orthorhombic AuO2 (gold dioxide) [#69], +3% biaxial strain parallel to (001) / r2SCAN+rVV10 / length of lattice vector a: 3.121 angstrom / b: 6.714 angstrom / lattice parameter c: 9.195 angstrom / ρ_calc: 7.892 g/cm^3 / mean distance to the closest neighbouring atom: 1.975 angstrom / minimum first-shell coordination distance d_min of O: 1.975 angstrom
monoclinic ordered In0.75Al0.25P0.25As0.75 [#6] / PBEsol / length of lattice vector a: 5.926 angstrom / b: 4.194 angstrom / lattice parameter c: 8.381 angstrom / ρ_calc: 5.000 g/cm^3 / mean distance to the closest neighbouring atom: 2.508 angstrom / conventional unit cell angle β: 90.09 degrees
tetragonal Al2 Co1 [#139] / PBE / length of lattice vector a: 3.044 angstrom / lattice parameter c: 8.346 angstrom / ρ_calc: 4.848 g/cm^3 / mean distance to the closest neighbouring atom: 2.506 angstrom
La2Rh3Ni2B4 [Fmmm] / PBE / length of lattice vector a: 5.388 angstrom / b: 10.44 angstrom / lattice parameter c: 10.83 angstrom
orthorhombic As2 Fe6 P1 [#44] / PBE / length of lattice vector a: 6.590 angstrom / b: 10.45 angstrom / lattice parameter c: 6.235 angstrom
trigonal C1 Pb1 Si1 Sn1 [#156] / rev-vdW-DF2 / length of lattice vector a: 3.353 angstrom / lattice parameter c: 26.49 angstrom / ρ_calc: 7.069 g/cm^3 / mean distance to the closest neighbouring atom: 2.339 angstrom / minimum first-shell coordination distance d_min of Sn: 2.138 angstrom / longest Sn–neighbour distance in the first coordination sphere: 3.640 angstrom
rhombohedral Hf2 N2 Zr1 [#166], -2.4% biaxial strain parallel to (10-10) / PBE / length of lattice vector a: 3.259 angstrom / lattice parameter c: 22.84 angstrom / ρ_calc: 11.53 g/cm^3 / mean distance to the closest neighbouring atom: 2.232 angstrom / minimum first-shell coordination distance d_min of Zr: 2.274 angstrom / longest Zr–neighbour distance in the first coordination sphere: 2.307 angstrom
hexagonal Mn2 O6 Rb1 Y1 [#187] / PBE / length of lattice vector a: 5.440 angstrom / lattice parameter c: 4.854 angstrom / ρ_calc: 5.075 g/cm^3 / mean distance to the closest neighbouring atom: 2.071 angstrom
tetragonal ordered In0.875Al0.125N [#111] / r2SCAN / length of lattice vector a: 4.921 angstrom / lattice parameter c: 9.832 angstrom / ρ_calc: 6.575 g/cm^3 / mean distance to the closest neighbouring atom: 2.082 angstrom
tetragonal Mg4 Pb1 Se5 [#139], at p = 3 GPa / PBE / length of lattice vector a: 3.996 angstrom / lattice parameter c: 27.59 angstrom / ρ_calc: 5.271 g/cm^3 / mean distance to the closest neighbouring atom: 2.689 angstrom / ⟨dNN⟩ (Mg site, 6-fold coordination): 2.788 angstrom
calcite-type gallium borate [#167], -1.2% biaxial strain parallel to (0001) / r2SCAN / length of lattice vector a: 4.527 angstrom / lattice parameter c: 14.35 angstrom / ρ_calc: 5.028 g/cm^3 / mean distance to the closest neighbouring atom: 1.495 angstrom / minimum first-shell coordination distance d_min of Ga: 1.983 angstrom / longest Ga–neighbour distance in the first coordination sphere: 1.983 angstrom [measured: unstrained GaBO3 (R-3c): a = 4.566, c = 14.176 Å (100 K, diffraction)]
orthorhombic Ge1 Si3 Ta1 Ti3 [#25], -2.4% biaxial strain parallel to (001) / PBEsol / length of lattice vector a: 3.490 angstrom / b: 4.314 angstrom / lattice parameter c: 7.705 angstrom / ρ_calc: 6.890 g/cm^3 / mean distance to the closest neighbouring atom: 2.581 angstrom / minimum first-shell coordination distance d_min of Si: 2.556 angstrom